First-principles data

| Crystal | Space group | Case | Functional | Remark | Result | measured |
|---|---|---|---|---|---|---|
| tongbaite (Cr3C2) | - | - | MS2 | - | atomic volume 8.8 Å^3/atom | volume = 9.02 Å³/atom (diffraction) |
| ZnIn2Te4 | I-4 | on the r2SCAN+rVV10 structure | HSE06 | - | calculated VBM–CBM gap 1.69 eV | band gap = 1.4 eV (indirect, photoconductivity) |
| Li2WO3(TeO3) | P21/c | - | PBE+U | - | a 5.439 Å; length of lattice vector b 13.238 Å; c 8.635 Å; unit-cell angle β 125.13 ° | - |
| dolomite (CaMg(CO3)2) | - | - | rVV10 | - | B_0 97 GPa | bulk modulus = 94.3 GPa (dolomite, 298 K) |
| BiSeI | Pnma, No. 62 | - | r2SCANh | - | a 8.941 Å; length of lattice vector b 4.249 Å; c 11.029 Å | a = 8.707, b = 4.22, c = 10.584 Å (on the paper's own axes) |
| cubic BaZrO3 | Pm-3m, No. 221 | - | r2SCANh | - | E_f -3.62 eV per atom | formation enthalpy = -1779 kJ/mol (cubic perovskite, powder, 298.15 K, bomb calorimetry) |
| Ba6Al4(B6O13)(B6O14)(BO3)2 | P-1, No. 2 | - | PBEsol | - | E_f -2.81 eV per atom | - |
| BaFeSi4O10 | P4/ncc | - | HSEsol | - | a 7.492 Å; c 16.108 Å | a = 7.516, c = 16.077 Å (diffraction) |
| orthorhombic ZnAs | - | - | RPBE | - | atomic volume 20.8 Å^3/atom | volume = 19.46 Å³/atom (100 K, diffraction) |
| CsSbSe2 | P21/c | - | r2SCAN | - | atomic volume 37.0 Å^3/atom | volume = 35.65 Å³/atom (diffraction) |
| NaBrO3 | P213 | - | revPBE | - | C33 31.1 GPa; C44 11.4 GPa; C66 11.4 GPa | C44 = 15 GPa (cubic, single crystal, 298 K) |
| LiH | Fm-3m | - | optB88-vdW | without LO-TO splitting | highest Γ-point phonon frequency 569 1/cm | highest zone-centre phonon = 592.4 cm⁻¹ |
| KAsSe2 | Cc, No. 9 | - | revPBE | - | a 8.115 Å; length of lattice vector b 11.905 Å; c 13.079 Å; unit-cell angle β 106.50 ° | - |
| cubic TaN | - | - | HSEsol | - | E_f -1.05 eV per atom | TaN (hexagonal): formation enthalpy = -251 kJ/mol, or -1.3 eV/atom (298 K) |
| B2 CsI | - | - | r2SCANh | of the electrons alone, at long wavelengths | refractive index 1.74; birefringence Δn 0.000 | refractive index = 1.79 (typical value) |
| C14 TiCr2 | - | - | r2SCAN | - | net spin moment 0.00 Bohr magnetons per atom | - |
| Cs3Nb2AsSe11 | Cc, No. 9 | - | HSEsol | - | atomic volume 31.2 Å^3/atom | volume = 31.08 Å³/atom (diffraction) |
| CaSiN2 | Pbca, No. 61 | - | r2SCAN+D4 | - | a 5.102 Å; length of lattice vector b 10.160 Å; c 14.765 Å | a = 5.123, b = 10.207, c = 14.823 Å (150 K, diffraction, on the paper's own axes) |
| anosovite-type Ta3N5 | - | - | HSE06 | without LO-TO splitting | highest Γ-point phonon frequency 911 1/cm | Ta3N5 (orthorhombic Ta3N5, Cmcm): highest zone-centre phonon = 910 cm⁻¹ (film, 300 K, Raman spectroscopy) |
| AlB2-type TaB2 | P6/mmm, No. 191 | - | HSE06 | - | C33 494 GPa; C44 230 GPa; C66 250 GPa | - |
| hexagonal Laves phase LaOs2 | - | - | r2SCAN | - | E_f -0.06 eV per atom | - |
| Os2Si3 | Pbcn, No. 60 | - | PBE+D3 | - | a 11.121 Å; length of lattice vector b 8.962 Å; c 5.571 Å | a = 11.094, b = 8.927, c = 5.551 Å (diffraction, on the paper's own axes) |
| Cr23C6 | Fm-3m | - | optB86b-vdW | - | net spin moment 0.00 Bohr magnetons per atom | - |
| W10O29 | P2/m | - | r2SCAN+rVV10 | - | atomisation energy per atom 6.59 eV per atom | - |
| fluorite-type TiH2 | - | - | rev-vdW-DF2 | - | a 4.404 Å | a = 4.432 Å (diffraction) |
| D022 TiAl3 | - | - | B3LYP | - | a 3.834 Å; c 8.686 Å | a = 3.85 Å (tI8) |
| alpha-Bi2O3 | P2_1/c, No. 14 | using the r²SCAN-relaxed structure | TASK | - | calculated VBM–CBM gap 3.52 eV | band gap = 2.9 eV |
| WAl4 | Cm, No. 8 | - | rev-vdW-DF2 | - | net spin moment 0.00 Bohr magnetons per atom | - |
| FeSi-type RuGe | - | - | HSE06 | - | a 4.823 Å | a = 4.846 Å (FeSi type, x-ray diffraction) |
| KSb | P21/c | - | PBEsol | - | calculated min. direct gap 0.71 eV | band gap = 0.9 eV |
| Ba2GdInSe5 | Cmc2_1, No. 36 | - | HSE06 | - | calculated VBM–CBM gap 2.08 eV | band gap = 2.24 eV (diffuse reflectance) |
| Ag2Nb(S2)(P2S6) | Pnma, No. 62 | - | PBE0 | - | atomic volume 21.9 Å^3/atom | volume = 20.92 Å³/atom (diffraction) |